Simulation summary

Q: What does PBEsol give for TlAlAs$_{2}$ (P4/mmm, #123) (at a pressure of 3 GPa) (remark: doubtful)?
A: The electronic density of states near the Fermi level (within about 0.2 eV) is 0.363 states/eV per atom.

When PbTiO3 (P4mm) is measured, the volume is 12.63 Å³/atom (diffraction).
Q: What does r²SCAN give for tetragonal PbTiO3 (P4mm)?
A: The atomic volume is 13 A^3/atom.

Q: What does PBEsol give for NaMgSb (P4/nmm, #129)?
A: The formation energy from the elements is -0.5 eV per atom.

Task: estimate the PBE result for Cd$_{3}$Hg$_{3}$Se$_{2}$Te$_{4}$ (P3m1, #156).
Answer: cell length a 4.604 Å, unit cell dimension c 22.51 Å, volumetric mass density 6.460 g cm⁻³ and average nearest-neighbour interatomic distance 2.795 Å

Q: What does GW (G0W0@PBE) give for AlGaPAs (Pmc2$_{1}$, #26) (at a pressure of 2 GPa)?
A: The calculated E$_{g}$ (direct) is 2.034 eV.

Q: What does PBEsol give for La$_{2}$InAl$_{2}$Sb (Imm2, #44) (biaxially strained by -2% in the (001) plane)?
A: The cell length a is 4.371 Å, the b lattice parameter is 4.406 Å, the unit cell dimension c is 15.90 Å, the volumetric mass density is 6.164 g cm⁻³, the average nearest-neighbour interatomic distance is 2.826 Å and the min. Al–1NN distance is 2.544 Å.

Q: What does PET-MAD-S 1.6 (machine-learned potential) give for Cs2Pb2F3I3 (Pmm2) (remark: without LO-TO splitting)?
A: The ω$_{max}$(Γ) is 375 cm-1.

Q: What does AM05 give for W$_{2}$C (Pbcn, #60)?
A: The atomic volume is 12 A^3/atom.

Task: estimate the optB88-vdW result for ordered Si$_{0.5}$Ge$_{2.5}$C (P3m1, #156).
Answer: formation energy from the elements 1.0 eV per atom

Task: estimate the SevenNet-l3i5 (machine-learned potential) result for TiSiO$_{4}$ (I4$_{1}$md, #109).
Answer: bulk modulus K 232 GPa

Task: estimate the MACE-MPA-0 (machine-learned potential) result for NiHfTa$_{2}$O$_{8}$ (P2, #3) (remark: without LO-TO splitting).
Answer: ω$_{max}$(Γ) 817 cm-1

Q: What does PBE give for ordered Ga$_{0.5}$Al$_{0.5}$As (Pmn2$_{1}$, #31) (constrained to the GaAlP$_{2}$ lattice)?
A: The bulk modulus K is 107 GPa.

Q: What does LDA give for NaBiS2 (R-3m) (+2.25% biaxial strain in the (0001) plane)?
A: The atomic volume is 23 A^3/atom.

Task: estimate the GFN1-xTB (tight binding) result for Nb$_{2}$WMoSe$_{8}$ (Imm2, #44) (biaxially strained by +1% in the (010) plane).
Answer: atomic volume 19 A^3/atom

Q: What does PBE0 give for Mo3WTe8 (Imm2)?
A: The calculated E$_{g}$ (direct) is 2.037 eV.

Q: What does PBEsol give for Ti$_{3}$NbCo$_{8}$ (R3m, #160) (biaxially strained by -1.5% in the (11-20) plane)?
A: The cell length a is 4.618 Å, the unit cell dimension c is 22.47 Å, the volumetric mass density is 8.391 g cm⁻³ and the strain perpendicular to the (11-20) plane is 1.112 %.